{"compound": "CaC2-type LaC₂(110) surface", "system": "8.3 Å thick", "method": "PBEsol", "work function φ [eV]": 2.57}
{"compound": "Sb₂Se₂Te", "space_group": "R3m, #160", "system": "2D slab, thickness 1 layer", "method": "HSE06", "calculated smallest valence-to-conduction band gap at the same k-point [eV]": 1.290}
{"compound": "HgZnTe2", "space_group": "R3m", "system": "(11-20) surface, 8.9 Å film", "method": "PBE", "remark": "doubtful: it includes the strain energy of another functional's geometry", "specific surface energy [J m-2]": 0.17}
{"compound": "anti-CdCl2-type Cs2O", "space_group": "R-3m", "system": "(11-20) surface, 10.3 Å film", "method": "r2SCAN", "ionization potential (IP) [eV]": 2.17}
{"compound": "PbCdTe₂", "space_group": "R3̄m, #166", "system": "I_{Te} defect, substituted fraction x = 1/14", "method": "r2SCAN+SOC", "remark": "doubtful", "near-Fermi-level density of states (DOS, window half-width ≈ 0.4 eV) [states/eV per atom]": 0.153}
{"compound": "WAlN₂", "space_group": "P3m1, #156", "method": "PBE", "formation energy [eV atom⁻¹]": -0.59}
{"compound": "6H-ZnS(101̄0) surface", "system": "10.9 Å thick", "method": "PET-OMAD-S (machine-learned potential)", "specific surface energy [J m-2]": 0.86}
{"compound": "PdSn", "space_group": "Pnma", "experiment": "volume = 18.74 Å³/atom (diffraction)", "method": "PBE", "mean atomic volume [Å³ per atom]": 20.0}
{"compound": "BiSbSe2Te", "space_group": "R3m", "experiment": "a = 4.16, c = 29.41 Å (powder XRD of crushed crystals)", "method": "r2SCAN+D3(BJ)", "a [Å]": 4.174, "c lattice constant [Å]": 29.67}
{"compound": "indite (FeIn₂S₄)", "system": "Co_{In} defect, 12.5% Co doping", "method": "PBE", "a [Å]": 10.52, "average distance from the dopant site to its 6 nearest neighbors [Å]": 2.366, "lattice volume change on a per-atom basis [%]": -4.139}
{"compound": "Ta2Ga3", "space_group": "P4/m", "system": "(100) surface, 22.1 Å film", "method": "r2SCAN", "near-Fermi-level density of states (DOS, window half-width ≈ 0.2 eV) [states/eV per atom]": 0.441}
{"compound": "Hf4PtCd", "space_group": "C2/m", "method": "PBEsol", "remark": "doubtful: it includes the strain energy of another functional's geometry", "formation energy [eV atom⁻¹]": -0.39}